Compound & Symmetry & Functional & Result & observed \\
\hline
cubic calcium zirconium hexafluoride & Fm-3m, #225 & HSE & formation enthalpy -4.03 eV per atom & - \\
Li2BaMg2Si2 & R-3m, #166 & GGA-PBE & volumetric mass density 2.70 g/cm3; energy relative to competing phases -4 meV atom⁻¹; cohesive energy 2.78 eV per atom; N(E_F) 0.12 per eV per atom & - \\
Bi4O5Se & C2/m & GGA-PBEsol & volume per atom 17.6 Å3/atom & - \\
PbGe2O6 & P312, #149 & HSE & calculated electronic band gap 1.26 eV & - \\
Ni4BeAl2Si3 & P3m1 & GGA-PBEsol & net magnetic moment μ 0.00 μ_B/atom & - \\
Cs2PbSeBr6 & I4/m & r²SCAN+rVV10 & volumetric mass density 4.53 g/cm3; energy relative to competing phases 109 meV atom⁻¹; cohesive energy 2.76 eV per atom & - \\
Ag3PS4 & Pmn21 & HSE & calculated smallest direct band-gap energy E_g,dir 2.35 eV & optical gap 2.43 eV (at room temperature, by diffuse reflectance) \\
ZrCo2Be2 & I4/mmm, #139 & r²SCAN & volume per atom 11.7 Å3/atom & - \\
LuHBr2 & P63/mmc, #194 & HSE & calculated electronic band gap 4.62 eV & - \\
potassium barium orthophosphate & I-4, #82 & GGA-PBE & net magnetic moment μ 0.00 μ_B/atom & - \\
BaCaSbAs & P212121, #19 & r²SCAN & net magnetic moment μ 0.00 μ_B/atom & - \\
YHfN2 & R-3m & r²SCAN & formation enthalpy -1.98 eV per atom & - \\